Calculated properties

| Formula | Space group | Theory | Longitudinal sound velocity v_l (polycrystalline) [km/s] | Transverse wave speed c_T in a polycrystalline solid [km/s] | Debye characteristic temperature from elastic data [K] | measured |
|---|---|---|---|---|---|---|
| cubic HfO2 | #205 | PET-OMAD-S (machine-learned potential) | 6.103 | 3.225 | 479.0 | HfO2 (P21/c): Debye temperature 484 K (polycrystal, from elastic constants, from sonic-resonance elastic moduli) |
| cubic CdZnAl4O8 | #216 | SevenNet-l3i5 (machine-learned potential) | 7.721 | 3.970 | 607.8 | - |